{"compound": "Sn2S3Se", "system": "sheet", "method": "HSE06", "electron affinity χ [eV]": 5.00}
{"compound": "monoclinic C2H4Bi4", "space_group": "Cc, monoclinic", "method": "PET-MAD-S 1.6+D3(BJ) (machine-learned potential)", "ΔH_f [eV/atom]": 0.30}
{"compound": "monoclinic Sr2IrInO6", "space_group": "C2/m, monoclinic", "method": "r²SCAN", "density of states within about 0.2 eV of the Fermi energy [states/eV per atom]": 0.416, "spin polarisation in the vicinity of the Fermi level [%]": -99.66, "maximum local spin moment [Bohr magnetons]": 1.158}
{"compound": "monoclinic HfV2Te4", "space_group": "C2/m, monoclinic", "method": "HSE06", "remark": "not the ground state", "calculated band gap E_g [eV]": 0.00}
{"compound": "cubic PtCu", "space_group": "Pm-3m, cubic", "experimental value": "PtCu (hongshiite, R-3m): density = 15.63 g/cm³", "method": "r²SCAN", "density [g/cc]": 16.01, "average nearest-neighbor distance ⟨d_NN⟩ [Å]": 2.592, "lattice parameter a [Å]": 2.994, "smallest separation between any platinum atom and another atom [Å]": 2.592}
{"compound": "rhombohedral CdAl2O4 (cadmium aluminate)", "space_group": "R3m, rhombohedral", "method": "r²SCAN+D3(BJ)", "electron effective mass m* [m_e]": 0.37}
{"compound": "triclinic C4H5N3O5", "space_group": "P-1, triclinic", "system": "under biaxial strain of -1.2% in the (001) plane", "experimental value": "unstrained C4H5N3O5 (P-1): volume = 9.84 Å³/atom (170 K, diffraction)", "method": "rVV10", "cell volume per atom [Å^3/atom]": 9.4}
{"compound": "tetragonal SrTi2HfO6", "space_group": "P4/mmm, tetragonal", "system": "under 6 GPa", "method": "GGA-PBEsol", "density of states within about 0.2 eV of the Fermi energy [states/eV per atom]": 0.440}